Q: What does WC give for Mg2CdZn3Se6 (P3m1) (+1% biaxial strain in the (11-20) plane, other dimensions held)?
A: The mean electron effective mass is 0.11 electron masses.

Task: estimate the HSE06@PBE result for HfO8Si3 (P3m1, no. 156) (in the GeSi3O8 lattice).
Answer: computed smallest direct gap 6.268 eV

Task: estimate the PBE+D3(BJ) result for ordered W0.5Mo0.5S0.75Se1.25 (P3m1, no. 156) ((0001) biaxial strain, ε = +0.75%).
Answer: strain normal to the (0001) plane -0.282 %

Q: What does LDA give for zirconium molybdenum sulfide (ZrMoS4) (P2/m, no. 10) (remark: doubtful: it includes the strain energy of another functional's geometry)?
A: The formation energy is -1.1 eV per atom.

Task: estimate the GFN1-xTB (tight binding) result for ordered Si0.5Ge0.5 (P-6m2, no. 187) ((10-10) biaxial strain, ε = +1.6%) (remark: without LO-TO splitting).
Answer: highest zone-center phonon frequency 422 cm⁻¹
Experiment gives Si0.5Ge0.5 (diamond-type random alloy, Fd-3m) a highest zone-centre phonon of 490 cm⁻¹ (film, 300 K, Raman scattering).

Task: estimate the HSE06@PBE result for I2Na4Se2Sr (P4/mmm, no. 123).
Answer: computed smallest direct gap 3.090 eV

Q: What does SevenNet-0 (machine-learned potential) give for Hf5C5O2 (C2/m)?
A: The volume is 12 Å³ per atom.

Task: estimate the LDA (VWN) result for CdI2-type Br2Fe.
Answer: density of states within about 0.4 eV of the Fermi level 1.030 states/eV per atom and largest spin moment on one atom 3.437 μB
In the lab, it shows an ordered moment of 3.9 μB (for Fe).

Q: What does LDA give for CHfN4Zr4 (R-3m, no. 166) (+3% strain applied along the [0001] axis)?
A: The computed band gap is 0.0 eV.

Q: What does GFN1-xTB (tight binding) give for Al7As2N2P3 (Imm2, no. 44)?
A: The volume is 18 Å³ per atom.

Task: estimate the HSE06@PBE result for a sheet of GeS (-0.75% biaxial strain in its plane).
Answer: electron affinity 3.1 eV

Q: What does PBEsol give for zirconium oxide (ZrO2) (P4_2/nmc, no. 137) (ε = +1.6% along [100], all other strain components zero)?
A: The static dielectric constant is 82.
In the lab, unstrained ZrO2 (tetragonal, P42/nmc) shows a static permittivity of 26 (ceramic, 298 K, at 100 kHz).

Q: What does MACE-MPA-0 (machine-learned potential) give for intermetallic Mo3Fe3Sn2 (R-3m, no. 166)?
A: The shear modulus (Hill average) is 27.80 GPa, the Young's modulus (Hill average) is 79.36 GPa, the elastic constant C11 is 243.5 GPa, the elastic constant C12 is 148.9 GPa, the elastic constant C13 is 143.0 GPa and the elastic constant C33 is 288.6 GPa.

Q: What does rSCAN give for ordered Zr0.75Hf0.25O2 (Pmm2, no. 25) (+2% strain applied along the [001] axis)?
A: The computed smallest direct gap is 4.798 eV.

Q: What does PBE give for CdI2-type IrTe2 (ε = +2.25% along [11-20], all other strain components zero)?
A: The density of states within about 0.2 eV of the Fermi level is 0.605 states/eV per atom and the mean Fermi velocity is 5.508 10⁵ m/s.

Q: What does PBE+SOC give for AuCu3-type In3Sc?
A: The density of states within about 0.2 eV of the Fermi level is 0.498 states/eV per atom and the mean Fermi velocity is 6.307 10⁵ m/s.

Q: What does LDA give for intermetallic MnLi (Pm-3m, no. 221) (remark: doubtful)?
A: The density of states within about 0.4 eV of the Fermi level is 1.153 states/eV per atom.

Task: estimate the PBEsol result for intermetallic RhNi2Fe3 (P3m1, no. 156).
Answer: formation energy 0.0 eV per atom

Q: What does PBE give for potassium nickel selenide (KNi2Se2) (I4/mmm, no. 139) ((001) biaxial strain, ε = +0.8%)?
A: The volume is 21 Å³ per atom.
In the lab, unstrained KNi2Se2 (I4/mmm) shows a volume of 20.49 Å³/atom (300 K, diffraction).

Q: What does r2SCAN give for tungsten molybdenum oxide (W2MoO9) (Cmmm, no. 65) (remark: doubtful: it includes the strain energy of another functional's geometry)?
A: The formation energy is -2.2 eV per atom.

Q: What does PET-OMAD-S (machine-learned potential) give for intermetallic AuCuSn2 (P-3m1, no. 164) (-2.4% strain applied along the [0001] axis)?
A: The energy relative to the unstrained cell is 4.057 meV/atom and the uniaxial stress, positive in tension is -2.952 GPa.

Task: estimate the PBEsol result for β-As2Cu2O7 (remark: not the ground state).
Answer: density of states within about 0.4 eV of the Fermi level 0.193 states/eV per atom, spin polarisation near the Fermi level -5.74 % and largest spin moment on one atom 0.564 μB

Task: estimate the PET-MAD-S 1.6 (machine-learned potential) result for C15 Al2Ca (Fd-3m, no. 227).
Answer: formation energy -0.4 eV per atom
Experimentally, it has a formation enthalpy of -100 kJ/mol.

Task: estimate the r2SCAN result for manganese nickel chromium oxide (MnNiCr2O6) (R3, no. 146).
Answer: net magnetic moment 1.1 μB per atom